Calculated properties

compound  symmetry  system  theory  remark  result  measured
Sc<sub>2</sub>TiRh<sub>5</sub>B<sub>2</sub>  P4/mbm  selenium-on-boron substitution (SeB), 1/8 substitution  MS-B86bl  doubtful: it includes the strain energy of another functional's geometry  ΔE<sub>sub</sub> 1.90 eV  -
Ta3Sn  Pm-3n  -  HSE12s  -  density of states within about 0.4 eV of the Fermi energy 0.828 states/eV per atom  -
MnFe<sub>14</sub>Co  Cmmm  neutral missing iron atom (VFe) (site 3 of 6), cell size N<sub>atoms</sub> = 32  DFT (PBEsol)  -  average outward displacement of the defect's nearest neighbors -0.051 Å; max. displacement of host atoms 0.071 Å  -
Pt<sub>2</sub>Ni<sub>8</sub>Ga  C2/m  -  PET-OMat-S (machine-learned potential)  -  E<sub>form</sub> -0.14 eV per atom  -
Zr<sub>2</sub>TiSi<sub>2</sub>  P4/mbm  -  DFT (r2SCAN)  -  E<sub>form</sub> -0.90 eV per atom  -
Cs2TlAs  Amm2  (010) surface, 11.2 Å film  HSE12  -  calculated energy gap 0.70 eV  -
Nb  Cccm  (001) surface, 4.8 Å film  DFT (PBEsol)  -  calculated energy gap 0.00 eV  bulk Nb (phase not stated): band gap 0 eV (a metal, no gap)
MgHf2C  R3m  -  DFT (r2SCAN)  -  calculated energy gap 0.00 eV  -
MoNiAu2  P4mm  -  DFT (r2SCAN)  -  E<sub>form</sub> 0.09 eV per atom  -
MoCo<sub>3</sub>Al<sub>2</sub>(1 1 0) surface  P4/mmm  d<sub>slab</sub> = 7.7 Å  DFT (PBEsol)  -  average nearest-neighbor distance 2.424 Å; slab thickness between the outermost nuclei 6.179 Å; minimum interatomic distance 2.381 Å  -
Au3Ag2In3  C2/m  -  WC  -  density of states within about 0.4 eV of the Fermi energy 0.300 states/eV per atom  -
HoVO4  I41/a  -  HSE12s  -  calculated energy gap 4.57 eV  HoVO4 (I41/amd): band gap 3.79 eV (optical absorption)
Ca<sub>3</sub>PdIn<sub>3</sub>Ge<sub>2</sub>  P31m  -  HSEsol  doubtful: the k-mesh, or the interpolation on it, may be too coarse  density of states within about 0.4 eV of the Fermi energy 0.245 states/eV per atom  -
Cs<sub>2</sub>Zn<sub>2</sub>STe<sub>2</sub>  C2/m  -  PET-OMat-S (machine-learned potential)  without LO-TO splitting  highest optical phonon frequency at Γ 323 cm⁻¹  -
D019 Mn<sub>3</sub>Ge  -  sodium-on-manganese substitution (NaMn), 1/18 substitution  r2SCAN+rVV10  -  density of states within about 0.4 eV of the Fermi energy 0.697 states/eV per atom; spin polarization around the Fermi energy -36.47 %; net μ<sub>spin</sub> per cell 61.33 Bohr magnetons; maximum atom-resolved spin moment 3.812 Bohr magnetons  -
Nb<sub>5</sub>Fe<sub>4</sub>Si<sub>4</sub>  I4/m  neutral niobium-on-silicon antisite (NbSi), cell size N<sub>atoms</sub> = 26  DFT (r2SCAN)  -  density of states within about 0.4 eV of the Fermi energy 0.706 states/eV per atom  -
Co<sub>4</sub>Pt<sub>3</sub>Pd  P4/mmm  -  v2-sregTM  -  density of states within about 0.4 eV of the Fermi energy 0.939 states/eV per atom; spin polarization around the Fermi energy -60.18 %; maximum atom-resolved spin moment 1.955 Bohr magnetons  -
Ca<sub>6</sub>AgGa<sub>5</sub>  Cmmm  -  PET-OMat-S (machine-learned potential)  -  average volume per atom 25.0 Å^3/atom  -
ZrCo6Si6  P6/mmm  -  WC  -  density of states within about 0.4 eV of the Fermi energy 0.641 states/eV per atom  -
WReS<sub>4</sub>  Pmmn  isolated sheet, 3-layer-thick film  HSEsol  -  calculated energy gap 0.00 eV  -
ScRh3Si7  R-3c  -  PBEsol+DMFT  -  maximum dynamically screened moment of a d shell in the paramagnetic state 0.028 Bohr magnetons; maximum instantaneous local moment of a d shell 1.150 Bohr magnetons  -
YAu<sub>6</sub>Al  C2/m  neutral gold-on-yttrium antisite (AuY), cell size N<sub>atoms</sub> = 32  DFT (LDA)  -  density of states within about 0.4 eV of the Fermi energy 0.319 states/eV per atom  -
SrRh<sub>2</sub>O<sub>6</sub>  P-31m  neutral oxygen interstitial (O<sub>i</sub>), cell size N<sub>atoms</sub> = 27  DFT (PBEsol)  -  density of states within about 0.4 eV of the Fermi energy 0.697 states/eV per atom; spin polarization around the Fermi energy -1.41 %; net μ<sub>spin</sub> per cell 5.164 Bohr magnetons; maximum atom-resolved spin moment 0.697 Bohr magnetons  -
Ga<sub>7</sub>P<sub>5</sub>Sb<sub>2</sub>  Cm  indium-on-gallium substitution (InGa) (site 3 of 7), 1/21 substitution  hybrid DFT (HSE06)  doubtful: it includes the strain energy of another functional's geometry  ΔE<sub>sub</sub> 0.17 eV  -